Calculated properties

When YMnO2(BO3) [Pmmn] is calculated with r2SCAN+U, the volume per atom is 12.8 Å³ per atom.
When TbInSiO5 [P21/c] is calculated with r2SCAN meta-GGA, the volume per atom is 13.6 Å³ per atom.
When IrAsS3 [P2/m] is calculated with r2SCAN+rVV10, the volume per atom is 20.1 Å³ per atom.
We ran r2SCAN meta-GGA on UIr2 [P63/mmc] and found that its volume per atom is 17.9 Å³ per atom. Measurements on UIr2 (Fd-3m) find a volume of 17.64 Å³/atom (diffraction).
When Ni2GeTe5 [P21/m] is calculated with r2SCAN+rVV10, the volume per atom is 23.6 Å³ per atom.
We ran r2SCAN meta-GGA on orthorhombic perovskite magnesium metagermanate and found that its volume per atom is 9.2 Å³ per atom. Experiment gives MgGeO3 (C2/c) a volume of 10.88 Å³/atom (293 K, diffraction).
We ran r2SCAN+rVV10 on CuInSn2SiN4 [P21/c] and found that its volume per atom is 13.9 Å³ per atom.
We ran r2SCAN meta-GGA on SrCaS2 [Fd-3m] and found that its volume per atom is 25.3 Å³ per atom.
We ran r2SCAN+rVV10 on Ti2Au5As2 [P21/m] and found that its volume per atom is 17.5 Å³ per atom.
When Na9Tl3NiCo7W6O32 [Cm] is calculated with r2SCAN+U, the volume per atom is 14.2 Å³ per atom.
When CaSc2O3 [P-3m1] is calculated with r2SCAN meta-GGA, the volume per atom is 11.8 Å³ per atom.
We ran r2SCAN meta-GGA on Cu3ScO3 [P2/c] and found that its volume per atom is 12.4 Å³ per atom.